crystal; symmetry; functional; remark; result; measured
Ca₂VO₄; P4₂/ncm; hybrid DFT (HSE06); -; "site magnetic moment (max.) 0.76 μB; μ_0M_s 0.00 T; energetic preference for ferromagnetism over the lowest-lying alternative ordering -50 meV per magnetic atom"; -
Ta3Co2Ge3C; P63/mcm; DFT (r2SCAN); -; "site magnetic moment (max.) 0.85 μB; μ_0M_s 0.00 T; abs(P(EF)) 0.0 %; energetic preference for ferromagnetism over the lowest-lying alternative ordering -25 meV per magnetic atom"; -
Ag₂UCl₆; P321; r²SCAN+rVV10; -; "site magnetic moment (max.) 1.90 μB; μ_0M_s 0.00 T; energetic preference for ferromagnetism over the lowest-lying alternative ordering -1.3 meV per magnetic atom"; -
UWC₂; Pnma; DFT (r2SCAN); -; "site magnetic moment (max.) 0.94 μB; μ_0M_s 0.00 T; abs(P(EF)) 0.0 %"; -
LiMn₂As₂; I4/mmm; DFT (r2SCAN); -; "site magnetic moment (max.) 3.66 μB; μ_0M_s 0.00 T; abs(P(EF)) 0.0 %; energetic preference for ferromagnetism over the lowest-lying alternative ordering -303 meV per magnetic atom"; -
SrFe₂O₄; C2/m; DFT (r2SCAN); -; "site magnetic moment (max.) 3.46 μB; μ_0M_s 0.00 T; energetic preference for ferromagnetism over the lowest-lying alternative ordering -450 meV per magnetic atom"; -
MnHfO₃; R3c; r²SCAN+U; -; "site magnetic moment (max.) 4.17 μB; μ_0M_s 0.00 T; energetic preference for ferromagnetism over the lowest-lying alternative ordering -24 meV per magnetic atom"; -
KTi₂F₇; P2/m; r²SCAN+U; -; "site magnetic moment (max.) 0.73 μB; μ_0M_s 0.00 T; energetic preference for ferromagnetism over the lowest-lying alternative ordering -13 meV per magnetic atom"; -
PbMnF₄; Fdd2; PBE+U; -; "site magnetic moment (max.) 4.19 μB; μ_0M_s 0.00 T; energetic preference for ferromagnetism over the lowest-lying alternative ordering -5 meV per magnetic atom"; -
La2NiRhO6; C2/m; r²SCAN+U; the magnetic order is undecided; "site magnetic moment (max.) 1.67 μB; μ_0M_s 0.29 T; abs(P(EF)) 95 %; energetic preference for ferromagnetism over the lowest-lying alternative ordering 3 meV per magnetic atom"; -
MnFe₂S₄; I4̄; DFT (r2SCAN); -; "site magnetic moment (max.) 4.12 μB; μ_0M_s 0.39 T"; -
LiSr₂CoN₂; P4₂/mnm; DFT (r2SCAN); -; "site magnetic moment (max.) 1.58 μB; μ_0M_s 0.22 T; energetic preference for ferromagnetism over the lowest-lying alternative ordering 10 meV per magnetic atom"; -
CaEuAlO₄; I4mm; DFT (r2SCAN); -; "site magnetic moment (max.) 6.00 μB; μ_0M_s 0.87 T; energetic preference for ferromagnetism over the lowest-lying alternative ordering 2 meV per magnetic atom"; -
Na₂NiSiO₄; Pc; r²SCAN+U; -; "site magnetic moment (max.) 1.66 μB; μ_0M_s 0.00 T; energetic preference for ferromagnetism over the lowest-lying alternative ordering -1 meV per magnetic atom"; -
BaCrO2; P4/mmm; DFT (r2SCAN); -; "site magnetic moment (max.) 2.79 μB; μ_0M_s 0.00 T; energetic preference for ferromagnetism over the lowest-lying alternative ordering -215 meV per magnetic atom"; -
EuH₂B₂O₃; P2₁; DFT (r2SCAN); the magnetic order is undecided; "site magnetic moment (max.) 6.72 μB; μ_0M_s 1.08 T; energetic preference for ferromagnetism over the lowest-lying alternative ordering 0.0 meV per magnetic atom"; -
NaMn₄O₈; P4₁; r²SCAN+U; the magnetic order is undecided; "site magnetic moment (max.) 3.21 μB; μ_0M_s 1.08 T"; -
K₇Gd₄Cu₄Mo₈O₄₀; P1; DFT (r2SCAN); the magnetic order is undecided; "site magnetic moment (max.) 6.88 μB; μ_0M_s 0.01 T; energetic preference for ferromagnetism over the lowest-lying alternative ordering 0.0 meV per magnetic atom"; -
U2NiBe3; P63/mmc; DFT (r2SCAN); the magnetic order is undecided; "site magnetic moment (max.) 1.51 μB; μ_0M_s 0.00 T; abs(P(EF)) 0.0 %; energetic preference for ferromagnetism over the lowest-lying alternative ordering -1 meV per magnetic atom"; -
Li₃RuZn₂; P4/mmm; DFT (r2SCAN); -; "site magnetic moment (max.) 0.41 μB; μ_0M_s 0.00 T; abs(P(EF)) 0.0 %; energetic preference for ferromagnetism over the lowest-lying alternative ordering -1 meV per magnetic atom"; -
Cr₃F₇; P1̄; r²SCAN+U; -; "site magnetic moment (max.) 2.92 μB; μ_0M_s 0.00 T; energetic preference for ferromagnetism over the lowest-lying alternative ordering -78 meV per magnetic atom"; -
Li4IrO5; I4/m; DFT (PBE); -; "site magnetic moment (max.) 0.81 μB; μ_0M_s 0.00 T; energetic preference for ferromagnetism over the lowest-lying alternative ordering -72 meV per magnetic atom"; -
LiReNF₅; P1̄; DFT (r2SCAN); -; "site magnetic moment (max.) 0.62 μB; μ_0M_s 0.00 T; energetic preference for ferromagnetism over the lowest-lying alternative ordering -43.2 meV per magnetic atom"; -
KNaEuNbO5; P4/nmm; DFT (r2SCAN); -; "site magnetic moment (max.) 6.03 μB; μ_0M_s 0.00 T; energetic preference for ferromagnetism over the lowest-lying alternative ordering -3 meV per magnetic atom"; -
CoGeO₃; R3c; r²SCAN+U; -; "site magnetic moment (max.) 2.56 μB; μ_0M_s 0.00 T; energetic preference for ferromagnetism over the lowest-lying alternative ordering -6.6 meV per magnetic atom"; CoGeO3 (C2/c): ordered moment 4.39 μB (single crystal, for Co, 3 K, single-crystal neutron diffraction)
Sr₂NiN₂; I4/mmm; DFT (r2SCAN); -; "site magnetic moment (max.) 1.06 μB; μ_0M_s 0.00 T"; -
Na3CoO3; P-1; DFT (r2SCAN); -; "site magnetic moment (max.) 2.67 μB; μ_0M_s 0.00 T; energetic preference for ferromagnetism over the lowest-lying alternative ordering -2 meV per magnetic atom"; -
LiCr₂F₆; C2/c; r²SCAN+U; -; "site magnetic moment (max.) 3.16 μB; μ_0M_s 0.82 T; energetic preference for ferromagnetism over the lowest-lying alternative ordering 2 meV per magnetic atom"; -
Cu₃Mn₄F₁₄; P3; DFT (r2SCAN); -; "site magnetic moment (max.) 4.14 μB; μ_0M_s 0.77 T; energetic preference for ferromagnetism over the lowest-lying alternative ordering 11 meV per magnetic atom"; -
CsAlVF₆; Imma; DFT (PBE); -; "site magnetic moment (max.) 2.24 μB; μ_0M_s 0.25 T; energetic preference for ferromagnetism over the lowest-lying alternative ordering 0.0 meV per magnetic atom"; -
FeBe₃; I4/mmm; DFT (r2SCAN); -; "site magnetic moment (max.) 0.63 μB; μ_0M_s 0.00 T; energetic preference for ferromagnetism over the lowest-lying alternative ordering -4.2 meV per magnetic atom"; -
TiNbO₂; R3̄m; DFT (r2SCAN); -; "site magnetic moment (max.) 0.07 μB; μ_0M_s 0.03 T; abs(P(EF)) 21 %"; -